First-principles data

When ordered Ga0.5Al0.5P0.875As0.125 [P3m1] ([0001] axis strained uniaxially by -0.5%) is calculated with PBE+D3(BJ), the hole eff. mass (directional harmonic avg.) is 0.297 m_0.
When WC-type NbN [P-6m2] is calculated with rSCAN, the cell volume per atom is 10.8 Å3/atom. Measurements on NbN (P-6m2) find a volume of 10.44 Å³/atom (diffraction).
We ran PET-OMAD-S (machine-learned potential) on HfTiGe2Si2 [F222] (-2.4% biaxial strain in the (001) plane) and found that its cell volume per atom is 15.1 Å3/atom.
When Ta2NbSi6 [C222] (at the lattice parameters of Ta2NbGe6) is calculated with optB88-vdW, the calculated E_g is 0.00 eV.
When Si2CN4 [Aea2] (+2.4% equibiaxial strain in (001)) is calculated with GGA-PBEsol, the longest Si–neighbour distance in the first coordination sphere is 1.765 Å and the strain component in the direction normal to (001) is -1.365 %.
When ordered Ta0.5Nb0.5Al3 [C2/m] is calculated with GGA-PBEsol, the average DOS within approximately ±0.2 eV of the Fermi level is 0.131 states/eV per atom.
We ran r²SCAN on SnSi3O8 [C2/m] and found that its hole eff. mass (directional harmonic avg.) is 1.334 m_0.
When SiC [C2/c] is calculated with PET-OMAD-S (machine-learned potential), the E_form is 0.42 eV atom⁻¹. Experimentally, SiC (cubic, beta, F-43m) has a formation enthalpy of -65.3 kJ/mol, or -0.338 eV/atom (298.15 K).
We ran GGA-PBE on Sn2Ge2TeO [P4mm] and found that its crystal density is 6.317 g/cm^3, its mean nearest-neighbor separation is 2.743 Å, its cell parameter a is 3.624 Å, its cell length c is 10.53 Å and its first-shell ⟨d⟩ at the Sn site is 2.932 Å.
When LiBiO2 [R-3m] is calculated with PBE+D3(BJ), the effective mass of electrons is 0.36 m_0.
We ran GGA-PBEsol on AgCuCoSn [F-43m] and found that its E_form is 0.20 eV atom⁻¹.
We ran r²SCAN on BaSr2CrO5 [I4/mcm] and found that its largest atomic spin magnetic moment is 1.800 μ_B.
When In3Ag5S4 [Cm] is calculated with GGA-PBEsol, the cell volume per atom is 25.0 Å3/atom.
We ran GGA-PBE on a sheet of MoSSe (remark: doubtful) and found that its conduction band minimum below the vacuum level is 4.49 eV.
We ran MACE-MPA-0 (machine-learned potential) on Li2AgNbO4 [P-6m2] and found that its minimum optical phonon frequency ω_min at the Γ point (imaginary modes negative) is -67.26 1/cm.
When delta-TaN is calculated with GGA-PBE, the K_0 is 333 GPa. In the lab, TaN (P-6m2) shows a bulk modulus of 369 GPa (powder, synchrotron XRD in a diamond anvil cell to 41 GPa).
When ordered PbHf0.5Zr0.5O3 [P4/mmm] is calculated with GGA-PBE, the E_form is -2.51 eV atom⁻¹.
When Bi4Te3SSe2 [Pm] (-1% uniaxial strain along [001]) is calculated with PET-MAD-S 1.6+D3(BJ) (machine-learned potential), the cell volume per atom is 31.1 Å3/atom.
We ran PET-OMat-S (machine-learned potential) on rutile TiO2 [P42/mnm] (-2.4% uniaxial strain along [001]) and found that its strain energy is 7.296 meV/atom and its uniaxial stress σ (positive in tension) is -9.303 GPa.
We ran SCAN on RhCo3 [P-6m2] and found that its cell volume per atom is 11.5 Å3/atom.
When MnCdCu4Si2Se8 [Pm] is calculated with GGA-PBEsol, the Mn-site bond length averaged over the 4 nearest neighbours is 2.512 Å.
When NaSr2SiBr [P4mm] is calculated with GGA-PBEsol, the cell volume per atom is 42.3 Å3/atom.
When SnS [Fm-3m] (at the lattice parameters of PbS) is calculated with r²SCAN, the mean nearest-neighbor separation is 2.987 Å and the Sn-site bond length averaged over the 6 nearest neighbours is 2.987 Å.
When FeCo2Ni [Cmmm] is calculated with MACE-MPA-0 (machine-learned potential) (remark: without LO-TO splitting), the maximum zone-center phonon frequency (no LO-TO splitting) is 248 1/cm.
When a sheet of BiScTe3 is calculated with GGA-PBE (remark: doubtful), the conduction band minimum below the vacuum level is 3.49 eV.
We ran PET-OMat-S (machine-learned potential) on Lu2GaP3 [P-6m2] (remark: without LO-TO splitting) and found that its maximum zone-center phonon frequency (no LO-TO splitting) is 298 1/cm.
We ran GGA-PBEsol on CaCN2 [R-3m] (-0.5% equibiaxial strain in (0001)) and found that its cell volume per atom is 14.2 Å3/atom. As measured, unstrained CaCN2 (R-3m) has a volume of 14.54 Å³/atom (diffraction).
We ran GGA-PBEsol on ordered In0.375Al0.625N [Pm] (remark: without LO-TO splitting) and found that its maximum zone-center phonon frequency (no LO-TO splitting) is 773 1/cm.
When C15 CaAl2 is calculated with GGA-PBE, the average DOS within approximately ±0.2 eV of the Fermi level is 0.471 states/eV per atom.
We ran DFT-LDA on NbCu [P-6m2] (remark: without LO-TO splitting) and found that its maximum zone-center phonon frequency (no LO-TO splitting) is 237 1/cm.
We ran r²SCAN on RbFePO4 [P2_1] and found that its net spin moment is 0.00 Bohr magnetons per atom.
When rutile HfO2 is calculated with GGA-PBE, the c33 is 480.6 GPa, the c44 is 109.9 GPa and the Voigt-Reuss-Hill Poisson ratio ν_VRH is 0.289. When HfO2 (phase not stated) is measured, the Poisson's ratio is 0.25 (bulk value).